First-principles data

Compound; Symmetry; Case; Functional; Result; observed
V12PtSi3; Pmmm; -; r²SCAN; "EFG tensor eigenvalue Vzz for Pt -7.35 ×10²¹ V/m²; EFG asymmetry parameter η at the Pt site 0.21"; -
Fe2AlSi; P4/mmm; neutral Si vacancy, Si-rich; r²SCAN; defect formation energy (no ionic relaxation) 2.37 eV; -
bowieite (Rh2S3); -; on the r2SCAN structure; evGW0; calculated band-gap energy 0.84 eV; band gap 0.8 eV (300 K, thermal activation)
YMnIrGe2; I-4m2; -; r²SCAN; EFG tensor eigenvalue Vzz for Mn 0.93 ×10²¹ V/m²; -
AuGeTeO6; C2/c; 197Au Mössbauer spectrum; r²SCAN; "electric quadrupole splitting at the gold nucleus 1.50 mm/s; EFG tensor eigenvalue Vzz for Au 12.3 ×10²¹ V/m²; EFG asymmetry parameter η at the Au site 0.96"; -
MoO2F; Cm; -; r²SCAN+U; hull distance 3 meV per atom; -
rock-salt CdS; Fm-3m; Ag atom occupying a Cd lattice site; HSE06; "E(+1/0) - E_VBM 0.44 eV; E_CBM - E(+1/0) 0.80 eV; E(0/-1) - E_VBM 0.56 eV; E_CBM - E(0/-1) 0.68 eV"; CdS (P63mc): defect level above the valence band 260 meV (for Ag, acceptor)
NiPd2; Pnma; -; r²SCAN; "average net Bader charge per Ni atom 0.38 e; average net Bader charge per Pd atom -0.19 e"; -